Crystal, Symmetry, Case, Theory, Result, experimental value
cubic CuIn₂, Fm3̄m, -, DFT (LDA), atomic volume 20 Å^3/atom, -
ZrW2S5Se, Cm, +0.75% biaxial strain in the (001) plane, rVV10, atomic volume 21 Å^3/atom, -
MoNi4, I4/m, "+3% biaxial strain in the (001) plane, other dimensions held", HISS, computed electronic band gap 0.0 eV, "unstrained MoNi4 (I4/m): band gap 0 eV (metallic, no gap)"
monoclinic VSeBr, P2₁/m, -, r²SCAN+D3(BJ), largest on-site spin moment 1.962 μ_B, -
rhombohedral strontium hexafluorotitanate (SrTiF₆), R3̄m, -, DFT-PBEsol, static dielectric constant 21, -
MgSeO, P213, -, DFT-r2SCAN, formation enthalpy -1.4 eV atom⁻¹, -
monoclinic ScPt₂Si₂, C2/m, -, SOGGA11, atomic volume 17 Å^3/atom, -
InGaY2N4, R3m, +2.4% uniaxial strain along [11-20], DFT-PBEsol, atomic volume 16 Å^3/atom, -
cubic CsVP₂, Fd3̄m, -, DFT-PBEsol, lowest zone-center optical phonon frequency (negative if imaginary) 21.51 cm^-1, -
stannite-type CuMn2InSe4, I-42m, "-2.25% biaxial strain in the (001) plane, other dimensions held", AM05, total magnetic moment per atom 0.0 μB per atom, -
tetragonal Y₂CuAl, P4/mmm, -, DFT-PBEsol, density of electronic states g(E) within roughly 0.2 eV on either side of the Fermi level 0.705 states/eV per atom; mean carrier speed at the Fermi energy 3.257 10⁵ m/s; modulus of rigidity (Hill average) 39.10 GPa; modulus of elasticity (Hill average) 99.32 GPa; C11 108.7 GPa; C12 46.66 GPa, -
TaMo2Si2C5, P3m1, -, DFT-r2SCAN, density of electronic states g(E) within roughly 0.2 eV on either side of the Fermi level 0.372 states/eV per atom, -